DFT results

In experiments on Bi2Te2Se (R-3m), the band gap is 0.3 eV. Within HSE06 hybrid DFT, kawazulite (Bi2Te2Se) is found to have a calculated electronic band gap of 0.56 eV.

Within r2SCAN+rVV10, Lu2CTe [No. 194] is found to have an E_form of -1.09 eV atom⁻¹.

Sb3TeSe2 [No. 164] was studied in r2SCAN+D4, where its crystallographic density D_x equals 6.06 g/cc, its energy relative to competing phases equals 13 meV per atom and its DOS at E_F equals 0.02 per eV per atom.

Within r2SCAN meta-GGA, NaBi5O8 [No. 2] is found to have a volume of 18.0 Å^3/atom.

Within optB86b-vdW, ScSe2S [No. 63] is found to have an energy barrier for interlayer sliding of 2.70 meV Å⁻² and an interlayer sliding barrier (at the harder gap if there are two) of 2.70 meV Å⁻².

Within r2SCAN with independent particles and r2SCANh's gap, Cu4Al4(TeO4)(SO4)7 [No. 8] (gap: own, wavelength: 589, thickness: 500) is found to have a spread in the absorption edge across light polarizations of 0.47 eV, an absorption coefficient at 589 nm of 2.01 per μm, a theoretical maximum solar cell efficiency for a film 500 nm thick of 12.6 % and an ε_∞ (IPA) of 2.82.

Zr2BeAs [P21/m] was studied in r2SCAN meta-GGA, where its net magnetic moment μ equals 0.00 μB per atom.

Within r2SCAN+rVV10, SnGe2O6 [P-31m] is found to have a volume of 10.0 Å^3/atom.

In experiments on Os2B3 (P63/mmc), the bulk modulus is 396 GPa (equation of state). Within r2SCAN meta-GGA, Os2B3 [No. 194] is found to have a bulk modulus B_0 of 356 GPa.

Zr3Cu4Si4 [Immm] was studied in r2SCAN meta-GGA, where its E_form equals -0.62 eV atom⁻¹.

Within HSE06, as a correction to r2SCAN+rVV10, the (010) surface of ZrSnF6 [P2/c] is found to have an IP (HSE06) of 6.75 eV and a HSE06 electron affinity of the most stable surface of 1.69 eV.

BaCdGeTe4 [No. 40] was studied in r2SCAN meta-GGA, where its modulus of rigidity equals 12 GPa and its E equals 30 GPa.

Within r2SCAN meta-GGA, Hf44PtB90 [Cmmm] is found to have an E_form of -1.03 eV atom⁻¹.

The (112) surface of Ti4Zn3Ga [Pmmm] was studied in r2SCAN meta-GGA, where its E_vac − E_F equals 4.34 eV.

Within r2SCANh, Al16Ti7NbO40 [Fmm2] (remark: the magnetic order is undecided) is found to have a largest atom-resolved magnetic moment of 0.40 μ_B and a magnetic polarization J of 0.02 T.

Within r2SCAN0, SnSiO3 [No. 13] is found to have a calculated smallest valence-to-conduction band separation at the same k-point of 4.25 eV, a crystallographic density D_x of 4.40 g/cc and an energy relative to competing phases of 64 meV per atom.

Within HSE06 hybrid DFT, Sr2DyTaO6 [P21/c] is found to have an E_form of -3.28 eV atom⁻¹.

Li4Mn(BO3)2 [Pnnm] was studied in HSE06 hybrid DFT, where its calculated electronic band gap equals 4.88 eV.

The (102) surface of CeNi2Si2 [I4/mmm] was studied in r2SCAN meta-GGA, where its E_vac − E_F equals 4.11 eV.

Y3Sb2Se [No. 71] was studied in r2SCAN+rVV10, where its degree of elongation of the equilibrium particle shape equals 1.02, its degree of flatness of the equilibrium particle shape equals 1, its Wulff area ratio A_{hkl}/A_total for the dominant form equals 67 %, its Wulff-averaged surface energy equals 0.72 J/m², its energy of formation for a particle 5 nanometres in size equals -1.450 eV atom⁻¹ and its equilibrium morphology sphericity equals 0.81.

Bi3SbS6 [No. 11] was studied in r2SCAN+rVV10, where its bulk modulus B_0 equals 36 GPa.

Within r2SCAN meta-GGA, PrCu4Al8 [No. 139] is found to have a bulk modulus B_0 of 111 GPa.

Within r2SCAN meta-GGA, a N interstitial (N_i) in ScHf3N4 [No. 221] is found to have a volume occupied by a single inserted N atom of 13.5 Å³ and a change in total cell magnetisation on addition of one nitrogen atom of 0.00 μ_B.

In experiments on Ag7AsS6 (P213), the volume is 20.52 Å³/atom (diffraction). Ag7AsS6 [No. 198] was studied in r2SCAN meta-GGA, where its volume equals 20.7 Å^3/atom.